First-principles data

formula & symmetry & case & experiment & method & remark & result \\
\hline
cubic ordered Ta$_{0.875}$Nb$_{0.125}$ & Im-3m & - & - & DFT (PBE) & - & length of lattice vector a 6.633 Å \\
orthorhombic FeCo$_{2}$Ni & Cmmm & substitutional Al on the Ni site (Al$_{Ni}$), doped with 12.5% aluminum & - & DFT (PBE) & - & length of lattice vector a 5.026 Å; lattice parameter b 7.102 Å; c-axis lattice parameter 2.500 Å; average distance from the impurity site to the 12 nearest atoms 2.543 Å; ΔV$_{atom}$/V$_{atom}$ 0.628 % \\
AlCl3 & C2/m & - & a = 5.914, b = 10.234, c = 6.148 Å (diffraction structure refinement, on the paper's own axes), density = 2.44 g/cm³ (288 to 298 K) & PBE+D3(BJ) & - & length of lattice vector a 5.930 Å; lattice parameter b 10.26 Å; c-axis lattice parameter 6.124 Å; ρ 2.504 g/cm3; average nearest-neighbor distance 2.331 Å; lattice angle β of the conventional cell 108.4 ° \\
trigonal ordered In$_{0.5}$Al$_{0.5}$As$_{0.5}$Sb$_{0.5}$ & P3m1 & - & - & DFT (PBEsol) & - & length of lattice vector a 4.323 Å; c-axis lattice parameter 7.090 Å; ρ 4.897 g/cm3; average nearest-neighbor distance 2.561 Å; minimum nearest-neighbour distance 2.469 Å \\
C1b MnCoSb & - & - & a = 5.9 Å (cubic fluorite-like) & DFT (PBE) & - & length of lattice vector a 5.828 Å; ρ 7.905 g/cm3; average nearest-neighbor distance 2.524 Å; minimum nearest-neighbour distance 2.524 Å \\
cubic CoAl & P2$_{1}$3 & substitutional Si on the Al site (Si$_{Al}$), doped with 25% silicon & - & DFT (PBEsol) & - & length of lattice vector a 4.503 Å; average distance from the impurity site to the 13 nearest atoms 2.580 Å; ΔV$_{atom}$/V$_{atom}$ -2.758 % \\
tetragonal NiCuAl$_{2}$ & P4/mmm & substitutional Ag on the Cu site (Ag$_{Cu}$), doped with 12.5% silver & - & DFT (PBEsol) & - & length of lattice vector a 2.902 Å; c-axis lattice parameter 5.914 Å; average distance from the impurity site to the 14 nearest atoms 2.755 Å; ΔV$_{atom}$/V$_{atom}$ 1.666 % \\
tetragonal LaRh$_{2}$As$_{2}$ & P4/nmm & - & a = 4.315, c = 9.862 Å (tetragonal) & DFT (PBE) & - & length of lattice vector a 4.343 Å; c-axis lattice parameter 10.05 Å; ρ 8.668 g/cm3; average nearest-neighbor distance 2.652 Å; minimum nearest-neighbour distance 2.464 Å \\
monoclinic TiHf$_{2}$NbO$_{8}$ & C2/m & - & - & DFT (PBE) & - & length of lattice vector a 9.621 Å; lattice parameter b 6.280 Å; c-axis lattice parameter 4.807 Å; ρ 7.156 g/cm3; average nearest-neighbor distance 2.032 Å; lattice angle β of the conventional cell 90.61 ° \\
PbFCl-type SrFCl & - & substitutional O on the F site (O$_{F}$), doped with 25% oxygen & - & DFT (r2SCAN) & - & length of lattice vector a 4.202 Å; c-axis lattice parameter 6.829 Å; average distance from the impurity site to the 4 nearest atoms 2.520 Å; ΔV$_{atom}$/V$_{atom}$ 1.372 % \\
Nb2CS2 & - & sheet & - & DFT (r2SCAN) & - & length of lattice vector a 3.289 Å; lattice parameter b 5.692 Å; average nearest-neighbor distance 2.339 Å; thickness d from the bottommost to the topmost atom 5.614 Å; average nearest-neighbor distance around Nb (CN = 6) 2.367 Å \\
orthorhombic ordered AlTa$_{0.25}$Nb$_{0.75}$O$_{4}$ & Immm & substitutional Sc on the Al site (Sc$_{Al}$) (site 1 of 2), site fraction 1/4 & - & DFT (r2SCAN) & - & length of lattice vector a 6.415 Å; lattice parameter b 6.617 Å; c-axis lattice parameter 12.10 Å; average distance from the impurity site to the 6 nearest atoms 2.096 Å; ΔV$_{atom}$/V$_{atom}$ 3.805 % \\
cubic W$_{3}$Re & Pm-3n & - & W3Re (A15, Pm-3n): a = 5.018 Å (film) & DFT (PBEsol) & - & length of lattice vector a 4.997 Å; ρ 19.64 g/cm3; average nearest-neighbor distance 2.572 Å; average nearest-neighbor distance around W (CN = 14) 2.904 Å \\
NiSi & Pmmn & Al substituting for Si, 6.25% Al & - & DFT (PBEsol) & - & length of lattice vector a 2.950 Å; lattice parameter b 3.278 Å; c-axis lattice parameter 4.696 Å; average distance from the impurity site to the 6 nearest atoms 2.415 Å; ΔV$_{atom}$/V$_{atom}$ 0.452 % \\
cubic ordered ZnTe$_{0.25}$Se$_{0.75}$ & P-43m & - & - & DFT (r2SCAN) & - & length of lattice vector a 5.780 Å \\
trigonal ordered In$_{0.25}$Ga$_{0.75}$Se & P3m1 & - & - & PBE+D3(BJ) & - & length of lattice vector a 3.830 Å; c-axis lattice parameter 16.18 Å \\
orthorhombic Rh$_{3}$Te$_{2}$ & Cmcm & substitutional Br on the Te site (Br$_{Te}$) (7-fold site), doped with 25% bromine & - & DFT (PBEsol) & doubtful & length of lattice vector a 3.655 Å; lattice parameter b 12.20 Å; c-axis lattice parameter 7.800 Å; average distance from the impurity site to the 7 nearest atoms 2.637 Å \\
AgRu & P-6m2 & - & - & DFT (PBEsol) & - & length of lattice vector a 2.701 Å; c-axis lattice parameter 4.724 Å; ρ 11.62 g/cm3; average nearest-neighbor distance 2.701 Å; minimum nearest-neighbour distance 2.701 Å \\
SrAg5 & P6/mmm & K substituting for Sr, 25% K & - & DFT (PBE) & - & length of lattice vector a 5.778 Å; c-axis lattice parameter 4.646 Å; average distance from the impurity site to the 18 nearest atoms 3.602 Å; ΔV$_{atom}$/V$_{atom}$ 0.404 % \\
tetragonal ordered Na$_{0.5}$Li$_{0.5}$FeAs & P4mm & - & - & DFT (PBEsol) & - & length of lattice vector a 3.803 Å; c-axis lattice parameter 6.686 Å \\
orthorhombic ordered In$_{0.5}$Ga$_{0.5}$N & Pmn2$_{1}$ & substitutional S on the N site (S$_{N}$) (next to 3 Ga and 1 In), doped with 12.5% sulfur & - & DFT (PBE) & - & length of lattice vector a 3.492 Å; lattice parameter b 6.040 Å; c-axis lattice parameter 5.714 Å; average distance from the impurity site to the 4 nearest atoms 2.402 Å; ΔV$_{atom}$/V$_{atom}$ 9.238 % \\
rhombohedral FeAlO$_{3}$ & R32 & substitutional Mn on the Fe site (Mn$_{Fe}$), site fraction 1/8 & - & DFT (PBEsol) & - & length of lattice vector a 4.879 Å; c-axis lattice parameter 13.30 Å; average distance from the impurity site to the 6 nearest atoms 1.932 Å; ΔV$_{atom}$/V$_{atom}$ -0.337 % \\
Si2CGe & P3m1 & - & - & DFT (PBEsol) & - & length of lattice vector a 3.421 Å; c-axis lattice parameter 5.956 Å; ρ 3.873 g/cm3; average nearest-neighbor distance 2.037 Å; minimum nearest-neighbour distance 1.911 Å \\
monoclinic ordered Sn$_{0.25}$Si$_{0.75}$ & Cm & substitutional Al on the Sn site (Al$_{Sn}$) (site 1 of 3), doped with 16.7% aluminum & - & DFT (PBE) & - & length of lattice vector a 11.27 Å; lattice parameter b 3.974 Å; c-axis lattice parameter 13.34 Å; average distance from the impurity site to the 4 nearest atoms 2.503 Å; ΔV$_{atom}$/V$_{atom}$ -1.907 % \\
ZrGe3Si2N8 & R-3m & - & - & DFT (PBEsol) & - & length of lattice vector a 5.860 Å; c-axis lattice parameter 14.24 Å \\
trigonal ordered SnS$_{1.5}$Se$_{0.5}$ & P3m1 & substitutional I on the S site (I$_{S}$) (site 1 of 3), doped with 8.33% iodine & - & PBE+D3(BJ) & - & length of lattice vector a 3.742 Å; c-axis lattice parameter 12.05 Å; average distance from the impurity site to the 3 nearest atoms 3.024 Å; ΔV$_{atom}$/V$_{atom}$ 4.618 % \\
NiGaS$_{2}$Br$_{2}$ & - & nanosheet & - & DFT (r2SCAN) & - & length of lattice vector a 3.448 Å; lattice parameter b 4.899 Å; average nearest-neighbor distance 2.366 Å; thickness d from the bottommost to the topmost atom 5.391 Å; average nearest-neighbor distance around Br (CN = 2) 2.478 Å \\
CdZn3S4 & P3m1 & Bi substituting for S (site 4 of 8), 4.17% Bi & - & DFT (PBEsol) & - & length of lattice vector a 3.877 Å; c-axis lattice parameter 25.75 Å; average distance from the impurity site to the 4 nearest atoms 2.621 Å; ΔV$_{atom}$/V$_{atom}$ 1.976 % \\
Al2NP & P3m1 & - & - & DFT (PBEsol) & - & length of lattice vector a 3.460 Å; c-axis lattice parameter 5.788 Å \\
Sn3CGe2 & P3m1 & - & - & DFT (PBE) & - & length of lattice vector a 4.127 Å; c-axis lattice parameter 10.29 Å \\
trigonal AuCuSb$_{2}$ & P-3m1 & substitutional Pt on the Cu site (Pt$_{Cu}$), site fraction 1/9 & - & DFT (PBEsol) & - & length of lattice vector a 4.286 Å; c-axis lattice parameter 5.290 Å; average distance from the impurity site to the 8 nearest atoms 2.759 Å; ΔV$_{atom}$/V$_{atom}$ 0.628 % \\
tetragonal NiFe & P4/nmm & - & NiFe (tetrataenite, P4/mmm): density = 8.28 g/cm³ & DFT (PBE) & - & length of lattice vector a 2.494 Å; c-axis lattice parameter 7.302 Å; ρ 8.374 g/cm3; average nearest-neighbor distance 2.494 Å; minimum nearest-neighbour distance 2.494 Å \\